Simulation summary

tetragonal AuIrHf4 (P4/mmm) was studied in r²SCAN, where its incompressibility equals 157 GPa.
monoclinic SnLa5 (C2/m) was studied in r²SCAN, where its calculated SOC-corrected band gap equals 0.00 eV.
Within r2SCAN+rVV10, triclinic C24H36N2O6 (P-1) is found to have a formation energy of -0.30 eV atom⁻¹.
Within r²SCAN, orthorhombic Pd6NiCo2 (Fmmm) is found to have a Co-3d N(EF) per eV per Co atom of 1.13, a Ni-3d N(EF) per eV per Ni atom of 1.49 and a Pd-4d N(EF) per eV per Pd atom of 0.44.
Within r²SCAN, orthorhombic RaGe6N8 (Imm2) is found to have a density-of-states mass of conduction electrons of 0.99 mₑ, an effective density of states for electrons at T = 300 K of 2.5e+19 cm⁻³, a CB1–CB2 separation of 0.34 eV, an effective mass of holes of 1.8 mₑ, a hole DOS mass mdh of 4.4 mₑ and a hole effective density of states (Nv) at 300 K of 2.3e+20 cm⁻³.
Within r²SCAN, orthorhombic In3Au3Y2Ca (Amm2) is found to have an EFG tensor eigenvalue Vzz for Ca of -1.20 ×10²¹ V/m², a calcium electric field gradient (EFG) asymmetry parameter of 0.59, an absolute value of the nuclear quadrupole coupling constant of calcium of 1.18 MHz, a highest ν_NQR(Ca) of 0.243 MHz, an EFG tensor eigenvalue Vzz for Y of 2.63 ×10²¹ V/m² and an yttrium electric field gradient (EFG) asymmetry parameter of 0.54.
Within HSE, monoclinic C8H10Cl2N6Zn (C2/c) is found to have a calculated VBM–CBM gap of 3.08 eV.
Li3Gd(BO3)2 (P21/c) was studied in r²SCAN, where its formation energy equals -2.80 eV atom⁻¹.
tetragonal Ga2AuTi (P4/mmm) was studied in r²SCAN, where its ρλ figure of merit along the worst transport axis equals 13.7 ×10⁻¹⁶ Ω m².
Within r²SCAN, tetragonal AlZnAu2Ca (I-4m2) is found to have a density of states at the Fermi energy of 0.46 per eV per atom.
Within r2SCAN+rVV10, orthorhombic BiSnY (Cmcm) is found to have a shear modulus of 35.0 GPa, a modulus of elasticity in tension of 88.5 GPa, a negative ratio of transverse to axial strain of 0.26, a mass density of 8.29 g/cc, an incompressibility K of 60.8 GPa and an AU of 0.48.
When CoSr2O3Cl (P4/nmm) is measured, the ordered moment is 2.82 μB (for Co, 3 K, neutron powder diffraction). Within r2SCAN+U, monoclinic CoSr2O3Cl (P21/m) is found to have a largest spin magnetic moment in an atom-centered sphere of 2.78 Bohr magnetons.
orthorhombic ordered Hg0.5Cd0.5Se (Pmn21) was studied in r2SCAN+rVV10, where its K/G equals 4.09, its longitudinal wave speed cL equals 3.22 km s⁻¹, its vt equals 1.38 km s⁻¹, its vm equals 1.56 km s⁻¹, its θD equals 152 K and its amorphous limit of the lattice thermal conductivity equals 0.36 W/(m K).
triclinic Pt2RhNi7 (P-1) was studied in r²SCAN, where its Ni-3d N(EF) per eV per Ni atom equals 0.96, its Rh-4d N(EF) per eV per Rh atom equals 0.81 and its Pt-5d N(EF) per eV per Pt atom equals 0.50.
orthorhombic Y7Ge3N2 (Cmmm) was studied in r²SCAN, where its real part of the dielectric function at 633 nm equals 4.1 and its imaginary part of the dielectric function at 633 nm equals 11.
Within r²SCAN, monoclinic Al3W4Zr2C3 (C2/c) is found to have a mean atomic volume of 14.1 Å3/atom.
Within r²SCAN, monoclinic In2ZnLa8 (C2/m) is found to have a second-order elastic constant C44 of 20.0 GPa, a second-order elastic constant C55 of 6.1 GPa, a second-order elastic constant C66 of 14.0 GPa, a second-order elastic constant C15 of -0.4 GPa, a second-order elastic constant C25 of -0.9 GPa and a second-order elastic constant C35 of -2.2 GPa.
H2SO4 (C2/c) was studied in HSE, where its calculated VBM–CBM gap equals 8.37 eV.
Within r²SCAN, orthorhombic Ca5AsN5 (Pbcm) is found to have a mean atomic volume of 15.3 Å3/atom.
trigonal TcNaCsBr6 (P-31c) was studied in r2SCAN+rVV10, where its absolute value of the nuclear quadrupole coupling constant of sodium equals 0.767 MHz, its highest ν_NQR(Na) equals 0.384 MHz, its EFG tensor eigenvalue Vzz for Tc equals -0.28 ×10²¹ V/m², its technetium electric field gradient (EFG) asymmetry parameter equals 0.01, its absolute value of the nuclear quadrupole coupling constant of technetium equals 0.883 MHz and its highest ν_NQR(Tc) equals 0.147 MHz.
Within r²SCAN, tetragonal WTi (I4/mmm) is found to have a DOS(EF) (with SOC) of 1.26 per eV per atom and a cohesion energy calculated with SO coupling of 6.10 eV atom⁻¹.
Within r²SCAN, orthorhombic La5N4F (Immm) is found to have a lanthanum 5d occupation number per atom of 1.5, a barycentre of the filled part of the La 5d band referenced to the Fermi energy of -2.62 eV, a lanthanum 4f occupation number per atom of 0.2, a barycentre of the filled part of the La 4f band referenced to the Fermi energy of -2.49 eV, a nitrogen 2p occupation number per atom of 3.9 and a barycentre of the filled part of the N 2p band referenced to the Fermi energy of -2.83 eV.
monoclinic IrAcH4 (C2/c) was studied in r2SCAN shifted to the HSE06 gap, where its long-wavelength limit of the optical refractive index n∞ equals 2.76, its high-frequency dielectric constant ε∞ equals 7.63, its index of refraction at 589 nm equals 3.18, its Δn (long-wavelength limit) equals 0.400, its birefringence (λ = 589 nm) equals 0.825 and its direct-transition absorption onset at α = 1 × 10⁴ cm⁻¹ equals 2.28 eV.
monoclinic BaAsS2 (P21/c) was studied in r2SCAN+rVV10 shifted to the HSE06 gap, where its calculated absorption threshold measured from the band-gap energy equals 0.10 eV, its direct-transition absorption onset at α = 10 × 10⁴ cm⁻¹ equals 2.61 eV, its 589 nm absorption coefficient due to k-conserving transitions equals 1.3 per μm and its theoretical maximum power conversion efficiency of a 0.5 μm thick solar cell from direct absorption equals 19.4 %.
Within r²SCAN, cubic Al7Cu16Er6 (Fm-3m) is found to have a second-order elastic constant C11 of 187 GPa, a second-order elastic constant C12 of 66.0 GPa and a second-order elastic constant C44 of 63.3 GPa.
orthorhombic Zn5WHf6 (Cmmm) was studied in r²SCAN, where its closest Hf–Zn contact distance equals 2.80 angstrom and its closest Hf–W contact distance equals 2.83 angstrom.
orthorhombic Ru2LaSrO6 (Pmn21) was studied in r²SCAN, where its lanthanum 5d occupation number per atom equals 1.2, its barycentre of the filled part of the La 5d band referenced to the Fermi energy equals -5.00 eV, its lanthanum 4f occupation number per atom equals 0.2, its barycentre of the filled part of the La 4f band referenced to the Fermi energy equals -3.62 eV, its ruthenium 4d occupation number per atom equals 6.1 and its barycentre of the filled part of the Ru 4d band referenced to the Fermi energy equals -3.52 eV.
tetragonal PtVTi2 (P42/mmc) was studied in r²SCAN, where its volume dependence of the magnetic moment, ∂ln m/∂ln V equals 17.1 and its incompressibility K equals 162 GPa.
Within r²SCAN, HfTe (P-6m2) is found to have an average partial charge on hafnium by Bader partitioning of 1.28 e and an average partial charge on tellurium by Bader partitioning of -1.28 e.
La8NiAu2 (C2/m) was studied in r²SCAN, where its abs. cross section per particle volume (small sphere in water, 400–700 nm) equals 17 μm²/μm³ and its abs. cross section per particle volume (small sphere in water, 700–1350 nm) equals 3.8 μm²/μm³.
Within r2SCAN+rVV10, Ba4RhI4 (C2/m) is found to have a daylight transmission at 10 nm thickness of 64 %, a bandwidth of hyperbolic dispersion of 0.44 eV and a mean interband ε″ (800–2500 nm) of 2.5.
Within r2SCAN+rVV10, monoclinic BiAgGe2Se6 (C2/c) is found to have a mean atomic volume of 26.6 Å3/atom.